Formula & Symmetry & Case & measured & Functional & Result \\
\hline
ordered Sc$_{0.5}$In$_{0.5}$N & R-3m, No. 166 & (10-10) face, 3.8 Å film & - & PBEsol & nearest-neighbor distance averaged over all atoms 2.124 Å; vertical distance between the film's topmost and bottommost nuclei 2.377 Å; minimum nearest-neighbour distance 2.053 Å \\
ordered GaTe$_{0.5}$Se$_{0.5}$ & R3m, No. 160 & atomically thin sheet, 3 layers & GaTe0.5Se0.5 (alloy, monoclinic, C2/m): band gap = 1.8 eV (nanostructure, photoluminescence) & LDA & computed band gap E$_g$ 0.5 eV \\
InAl$_3$Ti$_{12}$N$_4$ & Im-3m, No. 229 & - & - & PBE & DOS near E$_F$ (about ±0.4 eV) 0.976 states/eV per atom \\
ZrHfSe$_3$Te & Pm, No. 6 & - & - & LDA & E$_{form}$ -1.3 eV atom⁻¹ \\
ZrHfSi$_2$O$_8$ & P-4m2, No. 115 & N dopant on an O site (site 1 of 4), 6.25% N & - & r²SCAN & computed largest energy gap near the Fermi level 1.548 eV; computed highest occupied to lowest unoccupied eigenvalue gap 1.548 eV \\
MnLaSi & P4/nmm, No. 129 & - & saturation moment per atom = 0.08 μB (PbFCl type) & AM05 & net magnetization 0.6 μB/atom \\
α-cristobalite SiO$_2$ & - & (100) face, 12.7 Å film & SiO2 (phase not stated): mean surface energy = 0.287 J/m² & PET-OMAD-S (machine-learned potential) & E$_{surf}$ 2.0 J/m^2 \\
C15 Ru$_2$La & Fd-3m, No. 227 & Cu dopant on a Ru site, 1 in 16 & - & PBE & energy of substitution -0.6 eV \\
rock-salt HfN & Fm-3m & (001) surface, 11.2 Å film & - & PBEsol & DOS near E$_F$ (about ±0.2 eV) 0.304 states/eV per atom \\
Al$_{11}$Mn$_4$ & P-1, No. 2 & - & - & LDA & largest atomic spin magnetic moment 0.631 Bohr magnetons \\
TaHfC$_2$ & R-3m, No. 166 & - & - & PBE & DOS near E$_F$ (about ±0.4 eV) 0.271 states/eV per atom \\
BiSbSeTe$_2$ & - & neutral Sb-site vacancy in a sheet, 35-atom cell & - & PBE & work function Φ 5.2 eV \\